Cd2Se2TeZn (space group Cm, #8), neutral selenium monovacancy (VSe) (next to 2 Cd and 2 Zn), vs. pure elements, 36 atoms/cell; PBE (remark: doubtful: it includes the strain energy of another functional's geometry); ΔE_f: 2.2 eV
MgS5Zn4 (space group R3m, #160); LDA; computed maximum bandgap in the neighbourhood of the Fermi energy: 2.199 eV; computed HOMO-LUMO gap: 2.199 eV
(0 1 0) FeB-type LaSi surface, thickness t = 7.9 Å; PBE; computed electronic band gap: 0.0 eV; vs experiment: bulk LaSi (Pnma): band gap 0 eV (a metal, no gap)
Pb2SSe (space group Pmn21); PBE (remark: doubtful: the gap is so narrow that the bands may be inverted); harmonic mean of the directional hole effective masses: 0.124 m0